Sr$_2$Mn$_2$O$_5$ in Pbam, No. 55 | r2SCAN+U | E$_f$ -2.61 eV per atom
CaAg2Cd9 in I41/amd, (210) surface | r2SCAN meta-GGA | E$_{surf}$ 0.71 J/m2
(2 1 1) MgPd$_4$Au$_4$ surface in I4/mmm, No. 139 | r2SCAN meta-GGA | E$_{surf}$ 1.40 J/m2
ZrAs$_2$ in Pnma, No. 62, start: r²SCAN | G0W0's levels and their symmetry (from r2SCAN, with HSE06's spin-orbit coupling) | G₀W₀ margin of the topological class 0.20 eV
orthorhombic HoFeO$_3$ | r2SCAN+U | ρ$_{calc}$ 8.01 g cm⁻³ | decomposition energy (negative if stable) -17 meV/atom [experiment: density 7.956 g/cm³ (single crystal, X-ray density, X-ray diffraction)]
Ag2ZnSiTe4 in I-4, temperature: 300 | HSE06 hybrid DFT | lattice thermal cond. κ$_{latt}$ ∥ c (T = 300 K, HSE06, Boltzmann eq.) 1.39 W/mK
HfCuSiAs in P4/nmm, No. 129 | r2SCAN meta-GGA | net magnetic moment μ 0.00 μB/atom
Mn$_2$Al$_5$ in P6$_3$/mmc, No. 194 | PBEsol+DMFT at 600 K with a fixed double counting | proportion of states on the magnetic ions at the poorer edge of the DMFT band gap, defined as 0 if the gap is absent or set by a broad band 0.00 % | mean persistent Mn moment (DMFT) 1.47 μB
CaNiGe2O6 in C2/c | r2SCAN+U | maximum local magnetic moment 1.72 μB | net magnetization 0.00 T | magnetic energy difference ΔE = E$_{other}$ − E$_{FM}$ (lowest-energy other order) -3 meV per magnetic atom [experiment: ordered moment 2.09 μB (for Ni, 1.4 K, neutron powder diffraction)]
P4S10 in P-1 | HSE06 hybrid DFT | computed minimum direct band gap 3.38 eV
RbNaPbO$_3$ in P2$_1$/m, No. 11 | r2SCAN meta-GGA | r2SCAN high-frequency relative permittivity 3.76
Sc(CH$_3$PO$_3$)F·H$_2$O in P2$_1$2$_1$2$_1$, No. 19 | HSE06 hybrid DFT | computed band gap 6.99 eV
TeCl in C2/m, No. 12 | derived from diffusion Monte Carlo on cohesion (with LDA's fixed nodes) and from the RPA on formation and cohesion (on r2SCAN's orbitals) | RPA underbinding in the cohesive energy 0.12 eV per atom
PbCd$_2$Cl$_6$ in P$\bar{3}$1m, No. 162 | r2SCAN+rVV10 | net magnetic moment μ 0.00 μB/atom
antiperovskite Fe3SnC in Pm-3m | r2SCAN meta-GGA | E$_f$ 0.17 eV per atom
Sc$_4$TiNi$_5$ in Cmmm, No. 65 | r2SCAN meta-GGA | E$_f$ -0.44 eV per atom